Computed values

With r2SCAN+rVV10, we obtain for MgZrN2 in No. 187 a crystallographic density D_x of 4.55 g/cm^3, an energy above the convex hull of competing phases of 131 meV/atom and an energy of cohesion of 5.89 eV per atom.
Calculations on Zn2Os(CN)6 in Immm with r2SCAN+rVV10 yield a static relative permittivity of 4.2.
With r2SCAN meta-GGA, we obtain for ZnIn3 in No. 166 a formation energy from the elements of 0.05 eV per atom.
With r2SCAN meta-GGA, we obtain for A-type lanthanum(III) oxide a V/N of 16.4 Å³/atom. Measurements on La2O3 (Ia-3) find a volume of 18.62 Å³/atom (diffraction).
With GW (G₀W₀@r2SCAN), we obtain for indium(I) tetrafluoroborate in No. 198 a calculated bandgap energy of 7.98 eV.
Calculations on rock-salt AgCl in Fm-3m (gap: HSE06, wavelength: 589, thickness: 500) with r2SCAN+rVV10 yield a calculated Kane energy E_P of the lowest direct interband transition of 2.41 eV.
With r2SCAN meta-GGA, we obtain for LaB2C2 in I4/mcm an α_V K_T (r2SCAN, 300 K) of 2.24 MPa/K.
With HSE06 hybrid DFT, we obtain for SiAs in P63/mmc a calculated bandgap energy of 0.95 eV. In experiments on SiAs (C2/m), the band gap is 1.45 eV (powder, diffuse reflectance).
Calculations on K4Au2O in No. 139 with r2SCAN+rVV10 yield a V/N of 30.8 Å³/atom.
Calculations on RbCuS in No. 62 with r2SCAN+rVV10 yield an ω_max(Γ) without LO-TO splitting of 424 cm⁻¹, a frequency ω of the phonon with the highest Raman intensity of 151 cm⁻¹, a Raman efficiency of the most intense line above 50 cm⁻¹ of 38.2 10⁻⁹ per cm and steradian, a Raman efficiency summed over all non-longitudinal modes above 50 cm⁻¹ of 109.3 10⁻⁹ per cm and steradian and a contribution of the strongest Raman mode to the total peak area above 50 cm⁻¹ (without longitudinal optical modes) of 35 %.
Calculations on tetradymite-type Sb2Te2Se (temperature: 600) with scattering in proportion to the density of states in r2SCAN with spin-orbit coupling yield a thermoelectric power of the undoped compound at 600 K, with relaxation time inversely proportional to the density of states of 3 uV/K.
With BEEF-vdW, we obtain for AlPS in No. 62 a crystallographic density D_x of 2.13 g/cm^3.
With phonons alone in r2SCAN, at 300 K, we obtain for LuMgNiAl3 in No. 63 an electron λ_mfp (300 K, r2SCAN) of 12.8 nm.
With r2SCAN+rVV10, we obtain for Na2SnP2 in No. 36 a formation energy from the elements of -0.36 eV per atom.
With HSE06 hybrid DFT, we obtain for Al2CTe in I-42d a magnetic moment per atom of 0.00 μB per atom.
With DFT (PBEsol), we obtain for PbInTe2 in No. 166 a logarithmically averaged phonon energy ħω_log of 7.5 meV, a London penetration depth λ_L in the clean limit of 59 nm, a ξ_0 (clean limit) of 164 nm, a superconducting gap variation over the Fermi surface of 7 % and a product λ⟨ω²⟩ of EPC constant and mean square phonon frequency of 60 meV².